Simulation summary

rhombohedral In3GaTe2Se2 in R3m, no. 160, neutral Se-on-Te antisite (site 1 of 2), supercell size: 32 atoms / TPSSh / calculated widest DOS gap near the Fermi level EF: 0.517 eV / calculated electronic gap between occupied and empty levels: 0.517 eV
rhombohedral Pb3SnSe2Te2 in R3m, no. 160, neutral Te-on-Se antisite (next to 6 Pb), supercell size: 32 atoms / DFT-HSE06 / calculated widest DOS gap near the Fermi level EF: 0.676 eV / calculated electronic gap between occupied and empty levels: 0.676 eV
ZnO, Sn-for-Zn substitution, substitution level 1/18 / DFT-PBEsol / calculated widest DOS gap near the Fermi level EF: 0.737 eV / calculated electronic gap between occupied and empty levels: 0.737 eV [measured: undoped ZnO (P63mc): band gap 3.4 eV (0 K)]
tetragonal MgZnS2 in P-4m2, no. 115, As-for-S substitution, substitution level 1/16 / r²SCAN+D3(BJ) / calculated widest DOS gap near the Fermi level EF: 1.806 eV / calculated electronic gap between occupied and empty levels: 0.813 eV
SrV4O10 in P-1 / DFT-PBEsol / calculated widest DOS gap near the Fermi level EF: 1.904 eV / calculated electronic gap between occupied and empty levels: 0.181 eV
chalcopyrite CuGaTe2 in I-42d, no. 122 / sX-LDA / calculated widest DOS gap near the Fermi level EF: 1.429 eV / calculated electronic gap between occupied and empty levels: 1.429 eV [measured: band gap 1.24 eV (300 K, p-type)]
Zn2GeSiN4 in Pm, neutral N-on-Zn antisite (4-fold site), 32-atom cell / DFT-HSE06 / calculated widest DOS gap near the Fermi level EF: 2.077 eV / calculated electronic gap between occupied and empty levels: 2.077 eV / net spin magnetisation per cell: 1 μB / maximum local spin moment: 0.406 μB
monoclinic InAl5Sb6 in Pm, no. 6 / DFT (LDA) / calculated widest DOS gap near the Fermi level EF: 0.859 eV / calculated electronic gap between occupied and empty levels: 0.859 eV
chalcopyrite CdSiAs2 in I-42d, Sr substituting for Cd, 1 in 8 / HSEsol / calculated widest DOS gap near the Fermi level EF: 1.280 eV / calculated electronic gap between occupied and empty levels: 1.280 eV [measured: undoped CdSiAs2 (I-42d): band gap 1.6 eV]
rhombohedral KNaSr2Cl6 in R3, no. 146, Ba-for-K substitution, substitution level 1/4 / optB88-vdW / calculated widest DOS gap near the Fermi level EF: 4.842 eV / calculated electronic gap between occupied and empty levels: 0.000 eV
rhombohedral MgCd2ZnTe4 in R3m, no. 160, Sb-for-Te substitution (next to 1 Cd and 3 Zn), substitution level 1/16 / DD-PBE0 (remark: doubtful: the k-mesh, or the interpolation on it, may be too coarse) / calculated widest DOS gap near the Fermi level EF: 1.339 eV
cubic CaSiO3 perovskite in Pm-3m / SCAN+rVV10 / calculated widest DOS gap near the Fermi level EF: 4.781 eV / calculated electronic gap between occupied and empty levels: 4.781 eV
CsRbHgTe in F-43m, neutral Rb-on-Cs antisite, 32-atom cell / LAK / calculated widest DOS gap near the Fermi level EF: 2.247 eV / calculated electronic gap between occupied and empty levels: 2.247 eV
zircon-type ScVO4 in I41/amd, Pb substituting for Sc, 12.5% Pb / AM05 / calculated widest DOS gap near the Fermi level EF: 1.500 eV / calculated electronic gap between occupied and empty levels: 0.123 eV [measured: undoped ScVO4 (I41/amd): optical gap 3.49 eV (77 K, lowest band of the luminescence excitation spectrum)]
Li2CeN2 in P-3m1, S substituting for N, 1 in 12 / DFT-HSE06 / calculated widest DOS gap near the Fermi level EF: 1.806 eV / calculated electronic gap between occupied and empty levels: 0.000 eV / net spin magnetisation per cell: 1 μB / maximum local spin moment: 0.323 μB
orthorhombic CsB3H8 in Cmcm, no. 63, neutral B vacancy (3-fold site), supercell size: 72 atoms / MS0 / calculated widest DOS gap near the Fermi level EF: 4.793 eV / calculated electronic gap between occupied and empty levels: 0.866 eV
ScInSe2 in R-3m / DFT-HSE06 / calculated widest DOS gap near the Fermi level EF: 0.576 eV / calculated electronic gap between occupied and empty levels: 0.576 eV
monoclinic Zn3SSe2 in Cm, no. 8, neutral S-on-Se antisite (site 3 of 4), supercell size: 36 atoms / DD-r²SCANH / calculated widest DOS gap near the Fermi level EF: 3.070 eV / calculated electronic gap between occupied and empty levels: 3.070 eV
tetragonal CdAs2 in I4122, no. 98, Pd-for-As substitution, 6.25% Pd doping / DFT-HSE06 / calculated widest DOS gap near the Fermi level EF: 0.653 eV / calculated electronic gap between occupied and empty levels: 0.000 eV [measured: undoped CdAs2 (I4122): band gap 1.0 eV (approximate value, crystalline)]
BeZn3S2Se2 in Cmm2 / DFT-r2SCAN / calculated widest DOS gap near the Fermi level EF: 2.704 eV / calculated electronic gap between occupied and empty levels: 2.704 eV
trigonal BaRuSbO6 in P312, no. 149, neutral Ru interstitial, supercell size: 27 atoms / DFT-HSE06 (remark: doubtful) / calculated widest DOS gap near the Fermi level EF: 0.835 eV
Hf2ZrS4Se2, freestanding sheet / DFT-HSE06 / calculated widest DOS gap near the Fermi level EF: 1.813 eV / calculated electronic gap between occupied and empty levels: 1.813 eV
rhombohedral BiAlO3 in R3c, Ta substituting for Al, 1 in 8 / TASK / calculated widest DOS gap near the Fermi level EF: 2.344 eV
K2CoS2 in Ibam / HISS (remark: not the ground state) / calculated widest DOS gap near the Fermi level EF: 3.477 eV / calculated electronic gap between occupied and empty levels: 3.477 eV / maximum local spin moment: 2.632 μB
rhombohedral Na2CdSnCl6 in R3, no. 146, neutral Cd-on-Na antisite (site 2 of 2), supercell size: 30 atoms / DFT-HSE06 / calculated widest DOS gap near the Fermi level EF: 2.030 eV / calculated electronic gap between occupied and empty levels: 1.130 eV / net spin magnetisation per cell: 1 μB / maximum local spin moment: 0.367 μB
monoclinic Bi2Se3O10 in C2/c, no. 15, Sb-for-Bi substitution, substitution level 1/4 / DFT-r2SCAN / calculated widest DOS gap near the Fermi level EF: 3.936 eV / calculated electronic gap between occupied and empty levels: 3.936 eV
orthorhombic Li2ZnGeO4 in Pmn21, no. 31, neutral Ge-on-Zn antisite, supercell size: 32 atoms / DFT-HSE06 / calculated widest DOS gap near the Fermi level EF: 3.043 eV / calculated electronic gap between occupied and empty levels: 3.043 eV
SiO2 in P1, H substituting for O (site 3 of 8), 1 in 32 / r²SCANh (remark: doubtful) / calculated widest DOS gap near the Fermi level EF: 3.402 eV [measured: undoped SiO2 (phase not stated): band gap 9.0 eV (300 K)]
monoclinic Ag5Hg4P8Cl5 in C2/m, no. 12, neutral P vacancy (next to 1 Ag, 2 Hg and 1 P), supercell size: 44 atoms / DFT (LDA) / calculated widest DOS gap near the Fermi level EF: 0.236 eV / calculated electronic gap between occupied and empty levels: 0.000 eV
tetragonal Fr2MnCl4 in I4/mmm, no. 139 / DFT-HSE06 / calculated widest DOS gap near the Fermi level EF: 5.037 eV / calculated electronic gap between occupied and empty levels: 5.037 eV / maximum local spin moment: 4.606 μB
Ba3SrNb2O9 in P-3m1, Zr substituting for Nb, 1 in 4 / SCAN0 / calculated widest DOS gap near the Fermi level EF: 3.559 eV / calculated electronic gap between occupied and empty levels: 0.000 eV / net spin magnetisation per cell: 1 μB / maximum local spin moment: 0.320 μB
monoclinic Y3Sc2GaN6 in Cm, no. 8, C-for-N substitution (next to 2 Ga, 3 Sc and 1 Y), substitution level 1/18 / DFT-r2SCAN / calculated widest DOS gap near the Fermi level EF: 0.974 eV / calculated electronic gap between occupied and empty levels: 0.000 eV